Simulation summary

We ran r2SCAN+rVV10 on Rb4InGe3Br12 (space group Im-3m, no. 229) and found that its average volume per atom is 33.0 Å³ per atom. When RbPaCl5 (space group C2/c, no. 15) is calculated with r2SCAN+rVV10, the average volume per atom is 31.4 Å³ per atom. When Sr3Zn (space group Pnma, no. 62) is calculated with r²SCAN, the average volume per atom is 43.5 Å³ per atom. We ran r2SCAN+rVV10 on C12H8Cl2FeO4S8 (space group P-1) and found that its average volume per atom is 13.9 Å³ per atom. Experimentally, C12H8Cl2FeO4S8 (P-1) has a volume of 14.22 Å³/atom (170 K, diffraction). When KLiZrCl6 (space group P-31c, no. 163) is calculated with r2SCAN+rVV10, the average volume per atom is 27.3 Å³ per atom. We ran r²SCAN on Ag3Zn2Ga6 (space group R-3m, no. 166) and found that its average volume per atom is 16.8 Å³ per atom. We ran r²SCAN on Ba3La2Ti2Nb2O15 (space group P-3m1, no. 164) and found that its average volume per atom is 13.4 Å³ per atom. When C13H9IN2O6 (space group P-1, no. 2) is calculated with r2SCAN+rVV10, the average volume per atom is 10.5 Å³ per atom. We ran r2SCAN+rVV10 on C9H7FO (space group P-1) and found that its average volume per atom is 9.3 Å³ per atom. When Sr2VMoO6 (space group Pmmm, no. 47) is calculated with r2SCAN+U, the average volume per atom is 12.2 Å³ per atom. We ran r²SCAN on TiNb (space group P4/nmm, no. 129) and found that its average volume per atom is 17.7 Å³ per atom. When RbLi2PuI6 (space group R3, no. 146) is calculated with r2SCAN+rVV10, the average volume per atom is 38.2 Å³ per atom. When B2 YZn is calculated with r²SCAN, the average volume per atom is 22.7 Å³ per atom. When it is measured, the volume is 22.56 Å³/atom (diffraction). We ran r²SCAN on CeMgSn2 (space group I-42m, no. 121) and found that its average volume per atom is 26.7 Å³ per atom. When Ni8In (space group I4/mmm, no. 139) is calculated with r²SCAN, the average volume per atom is 11.5 Å³ per atom. We ran r2SCAN+rVV10 on Ba4Sb4Se11 (space group Pnnm, no. 58) and found that its average volume per atom is 30.3 Å³ per atom. When Sc8CoAl3 (space group P63mc, no. 186) is calculated with r²SCAN, the average volume per atom is 20.7 Å³ per atom. We ran r²SCAN on SrPtAuIn2 (space group P4/nmm) and found that its average volume per atom is 24.3 Å³ per atom. When C24H23BrO3 (space group P1, no. 1) is calculated with r2SCAN+rVV10, the average volume per atom is 9.5 Å³ per atom. We ran r²SCAN on Mn3CoPt12 (space group P4/mmm, no. 123) and found that its average volume per atom is 14.8 Å³ per atom. We ran r2SCAN+rVV10 on KInSiS4 (space group Cmcm, no. 63) and found that its average volume per atom is 26.7 Å³ per atom. When Tl2ScSnSe4 (space group P2/m, no. 10) is calculated with r2SCAN+rVV10, the average volume per atom is 26.6 Å³ per atom. We ran r²SCAN on CaPd8Ga4 (space group I4/mmm, no. 139) and found that its average volume per atom is 15.8 Å³ per atom. We ran r²SCAN on LaVN3 (space group P1, no. 1) and found that its average volume per atom is 12.9 Å³ per atom. We ran r2SCAN+U+rVV10 on RbAg2MnCl6 (space group P-1, no. 2) and found that its average volume per atom is 28.6 Å³ per atom. We ran r2SCAN+U on Mn2O3F (space group C2) and found that its average volume per atom is 10.1 Å³ per atom. When Rb3UF8 (space group I4/mmm, no. 139) is calculated with r2SCAN+U, the average volume per atom is 19.2 Å³ per atom. When HPO3 (space group P21/c, no. 14) is calculated with r2SCAN+rVV10, the average volume per atom is 11.0 Å³ per atom. When Gd2RhAl3 (space group P63/mmc, no. 194) is calculated with r²SCAN, the average volume per atom is 19.5 Å³ per atom. When Dy3TaO7 (space group C2221) is calculated with r²SCAN, the average volume per atom is 13.3 Å³ per atom. When CoRuGa2 (space group P4/mmm, no. 123) is calculated with r²SCAN, the average volume per atom is 12.7 Å³ per atom. When CaCoGeO4 (space group Pnma) is calculated with r2SCAN+U, the average volume per atom is 12.9 Å³ per atom.